Calculations on Ti2TaNbRu4 [P4/mmm, tetragonal] (under biaxial strain of +0.8% in the (001) plane) with PBEsol yield a relative change in the (001) interplanar spacing of -0.949 %.
With LDA+SOC, we obtain for WS2 [P63/mmc] (remark: without LO-TO splitting) a highest Γ-point phonon frequency of 441 cm⁻¹. When it is measured, the highest zone-centre phonon is 438.3 cm⁻¹ (powder, 300 K, infrared reflectance).
Calculations on Pb3Si5 [Pmm2, orthorhombic] (under biaxial strain of +1% in the (001) plane) with PBE yield a density of states N(E) averaged over approximately EF ± 0.2 eV of 0.231 states/eV per atom, a strain-induced change in total energy of 1.002 meV/atom and a direction-averaged in-plane stress σip (positive for tension) of 0.638 GPa.
Calculations on PaC [Fm-3m] with PBEsol yield a cell volume per atom of 15.9 A^3/atom.
Calculations on Co5PdNi [Cm, monoclinic] with BLYP yield a net magnetic moment μ of 1.34 μ_B/atom.
With PBE, we obtain for trinickel diselenide [R32, rhombohedral] (lattice fixed to that of Ni3S2) a bulk resistivity × MFP, c direction of 16.98 10⁻¹⁶ Ω m².
With PBE+D3(BJ), we obtain for Bi2S3 [Pnma] (+1% uniaxial strain along [010]) a calculated E_gap of 1.18 eV. Measurements on unstrained Bi2S3 (orthorhombic, Pnma) find a band gap of 1.25 eV.
With r2SCAN, we obtain for FePdNi [Imm2, orthorhombic] (uniaxially strained by -3% along [010]) a calculated E_gap of 0.00 eV.